First-principles data

formula; space group; system; method; bulk modulus [GPa]; experiment
hexagonal PtAu; P-6m2; -; PW91; 192; -
trigonal ordered In0.5Ga0.5N; P3m1; -; PBEsol; 154; -
rock-salt ZnS; Fm-3m; -; PBE; 87; bulk modulus 103.6 GPa (6-coordinate, high-pressure phase)
trigonal SnSi4C3Ge2; P3m1; -; MACE-MPA-0 (machine-learned potential); 98; -
AuPd2Sn; Ama2; -; SevenNet-l3i5 (machine-learned potential); 124; -
zirconium nickel stannide half-Heusler; -; -; PBEsol; 135; -
cubic BaSnO3; Pm-3m; -; MACE-MPA-0 (machine-learned potential); 133; bulk modulus 145.8 GPa (polycrystal, 95% dense, ultrasonic pulse-echo)
tetragonal VTaC2; P4/mmm; -; optB86b-vdW; 317; -
ZnMnTe2; Cm; -; PET-OMat-S+D3(BJ) (machine-learned potential); 44; -
GaB3P4; P-43m; -; GFN1-xTB (tight binding); 124; -
trigonal tellurium; -; -; RPBE+D3; 23; bulk modulus 23 GPa (298 K, isothermal)
tetragonal Nb2SiN; P4/mmm; -; PBE; 193; -
Al3P2As; Imm2; -; GFN1-xTB (tight binding); 69; -
cubic dipotassium hexachlorotungstate (K2WCl6); Fm-3m; -; PBE; 12; -
tetragonal SiAl7; P4/mmm; -; PET-OMAD-S (machine-learned potential); 78; -
monoclinic YInAlN3; P21; -; MACE-MPA-0 (machine-learned potential); 126; -
tetragonal ordered Ge0.2Si0.8C; I-4m2; -; PET-OMat-S (machine-learned potential); 199; -
tetragonal CaCdBiF; P4/nmm; -; PET-MAD-S 1.6 (machine-learned potential); 47; -
Ta6CN2; P-31m; P-31m order with 33% unlike pairs; PET-OMat-S (machine-learned potential); 279; -
monoclinic ordered AlP0.25As0.75; Cm; -; SevenNet-0 (machine-learned potential); 77; -
tetragonal ordered InP0.25Sb0.75; P-4m2; -; PBEsol; 47; -
rhombohedral ordered Ta0.4Nb0.6N; R-3m; -; PET-MAD-S 1.6 (machine-learned potential); 246; -
trigonal SnBiBr; P3m1; -; LDA; 35; -
trigonal In3As2Sb; P3m1; -; PBEsol; 50; -